Calculated properties

Calculations on a (100)-oriented SiGeN2O surface (P2_1) (4.8 Å film) with HSE06@PBE yield a calculated lowest direct bandgap of 4.080 eV.
Calculations on a sheet of CdPSe3 (R-3) (1 layer) with PBEsol+D3 yield a calculated lowest direct bandgap of 1.650 eV.
Calculations on a (11-20)-oriented ZnLa2P2Te surface (P-6m2) (6.9 Å film) with RPBE yield a calculated lowest direct bandgap of 0.871 eV.
When bulk PbSe0.5Te0.5 (alloy, Fm-3m) is measured, the band gap is 0.3 eV (300 K, optical gap). Calculations on a (110)-oriented Pb2SeTe surface (P4mm) (6.3 Å film) with DFT (PBEsol) yield a calculated lowest direct bandgap of 0.900 eV.
In the lab, Ga3AlN4 (alloy, P63mc) shows a band gap of 3.95 eV (film, 106 nm, 300 K, spectroscopic ellipsometry). With hybrid DFT (HSE06), we obtain for Ga3AlN4 (C2/m) a calculated lowest direct bandgap of 2.663 eV.
Experiment gives BAs (F-43m) a smallest direct gap of 4.12 eV (298 K, ellipsometry). With DFT (PBE), we obtain for cubic BAs (F-43m) a calculated lowest direct bandgap of 3.293 eV.
Calculations on a (0001) film of SiO2 (about 9 Å thick) with PBE0@PBE yield a calculated lowest direct bandgap of 6.313 eV.
Calculations on Cd5SSe2Te2 (R3m) with DFT (PBE) (remark: doubtful: the gap is so narrow that the bands may be crossed or inverted) yield a calculated lowest direct bandgap of 0.038 eV.